DFT results

TiSiP [P4/nmm], under uniaxial strain of +0.5% in the [110] direction / PBEsol / atomic volume 14.4 Å³/atom
C<sub>52</sub>H<sub>32</sub>N<sub>6</sub> [P-1] / r2SCAN+D3(BJ) (remark: doubtful: the cell isn't fully relaxed) / atomic volume 10.1 Å³/atom [experiment: volume = 10.63 Å³/atom (295 K, diffraction)]